Task: estimate the PET-OMat-S (machine-learned potential) result for ScTaMoIr (#216).
Answer: modulus of rigidity (Hill average) 81.71 GPa, isotropic Young's modulus in the Voigt–Reuss–Hill (VRH) scheme 215.2 GPa, C11 332.5 GPa, C12 127.2 GPa, C44 70.10 GPa and ν_VRH 0.317

Q: What does DFT-PBEsol give for C49-titanium disilicide?
A: The average volume per atom is 14 Å3/atom.
As measured, TiSi2 (Fddd) has a volume of 14.14 Å³/atom (diffraction).

Task: estimate the DFT-r2SCAN result for BaSr2Ti3O9 (#164) (uniaxial [11-20] strain of +2.4%, laterally clamped) (remark: doubtful: the result may have an error that comes from the set-up or the analysis).
Answer: effective mass of electrons 0.63 m₀

Q: What does PBEsol+DMFT give for CrFe5Pt (R3m)?
A: The maximum long-time d-shell magnetic moment in the paramagnetic phase is 1.902 μ_B, the instantaneous d-shell moment (maximum over sites) is 2.441 μ_B and the quasiparticle mass enhancement is 3.285.

Task: estimate the DFT-HSE06 result for La3RhTe2 (#139) (constrained to the La3RhSe2 lattice).
Answer: electronic density of states near the Fermi level (within about 0.2 eV) 0.551 states/eV per atom

Q: What does DFT-r2SCAN give for Mg2Fe3Ga (#166)?
A: The formation energy from the elements is 0.0 eV/atom.

Q: What does MS0 give for Hg3SiS2F6 (#164) (remark: doubtful: it includes the strain energy of another functional's geometry)?
A: The formation energy from the elements is -1.8 eV/atom.

Q: What does PET-OMat-S (machine-learned potential) give for SrMnAgP (P4/nmm) (remark: without LO-TO splitting)?
A: The maximum zone-center phonon frequency (no LO-TO splitting) is 358 cm^-1.